DFT results

At the PET-OMat-S (machine-learned potential) level, BaNiAs in P-6m2 shows a lowest optical phonon at the zone centre (negative if imaginary) of 90.15 cm⁻¹. According to HLE16, tetragonal LiCd<sub>2</sub>AlSe<sub>4</sub> in #82 (under 4 GPa) has a mean electronic relative permittivity of 4.605, a long-wavelength refractive index (mean over directions) of 2.146 and a birefringence (extraordinary less ordinary index) of -0.031. According to DFT (PBEsol), SrCaPdGa in Amm2 has a bulk modulus of 35 GPa. At the DFT (PBEsol) level, tetragonal ordered In<sub>0.2</sub>Al<sub>0.8</sub>N in #119 shows a lowest optical phonon at the zone centre (negative if imaginary) of 116.9 cm⁻¹, a mean electronic relative permittivity of 5.231, a long-wavelength refractive index (mean over directions) of 2.287 and a birefringence (extraordinary less ordinary index) of 0.016. In experiments on In0.2Al0.8N (alloy, P63mc), the electronic permittivity is 4.57 (film, in the basal plane, 300 K, spectroscopic ellipsometry) and the size of the birefringence is 0.068 (film, at 413 nm, optically positive, spectroscopic ellipsometry). According to DFT (PBEsol), Ca2Co2O5 in Ima2 (remark: not the ground state; doubtful: the cells may be in different spin or electronic states, so their differences needn't come from the stated change) has a volume of 11.4 Å³ per atom. Experiment gives Ca2Co2O5 (Pbcm) a volume of 11.94 Å³/atom (100 K, diffraction). According to DFT (PBEsol), tetragonal BeMgSi<sub>2</sub>P<sub>4</sub> in #82 has a lowest optical phonon at the zone centre (negative if imaginary) of 130.8 cm⁻¹. According to hybrid DFT (HSE06), orthorhombic Li<sub>2</sub>CaI<sub>4</sub> in #65 has a calculated smallest direct gap of 4.920 eV. At the r2SCAN+D3(BJ)-ATM level, monoclinic Sr<sub>4</sub>YSc<sub>7</sub>O<sub>16</sub> in #6 (remark: doubtful: it includes the strain energy of another functional's geometry) shows a formation energy of -3.69 eV per atom.